Simulation summary

crystal	space group	case	theory	remark	computed smallest direct gap [eV]	expt.
Mo3Se5S	-	sheet	DFT-HSE06	-	1.960	-
tetragonal Ruddlesden-Popper Sr3Hf2O7	I4/mmm	+2% uniaxial strain along [110]	DFT-PBEsol	-	3.705	-
Cd3STe2	I-4m2, #119	-	LAK	-	1.130	-
PdF2-type MgF2	-	at a pressure of 10 GPa	GW (G0W0 from PBEsol)	-	11.90	MgF2 (P42/mnm) at ambient pressure: band gap 12.4 eV (reflectance)
AlInSc4N6	Cm, #8	applied [100]–[010] shear of +1.8%	vdW-DF2	-	1.242	-
Bi4PO4I	C2/m	+2% biaxial strain in the (010) plane	PBE+D3	-	0.358	-
SiO2	C2/c, #15	under uniaxial strain of +1.6% in the [001] direction	DFT-PBEsol	-	5.633	unstrained SiO2 (P42/mnm): optical gap 8.75 eV (single crystal, 290 K, optical absorption threshold)
NaBiS2	I41/amd	-	GLLB-SC	-	1.628	NaBiS2 (alloy, Fm-3m): band gap 1.4 eV (nanostructure, optical absorption)
CdSnTe2	-	sheet	HSE06@PBE	-	1.883	-
SnTiCa2O6	I4/m, #87	fixed Pb2TiSnO6 cell	DFT-r2SCAN	-	3.102	-
BiCs3	Fm-3m, #225	-	GW (G0W0 from PBE)	-	1.588	-
Sn2ZrTiO6	P4/mmm	-	HSEsol	-	2.148	-
MgPbSSe	Pmm2, #25	-	DFT-PBEsol	doubtful: the gap is so narrow that the bands may be crossed or inverted	0.131	-
GeSi2C3	P63mc	on the lattice of TiSi2C3	GLLB-SC	-	4.435	-
Hf4Zn3SnO12	Im-3, #204	-	HSE06@PBE	-	4.877	-
Sn2PbCaO6	Amm2, #38	-	DFT-PBE	doubtful	1.956	-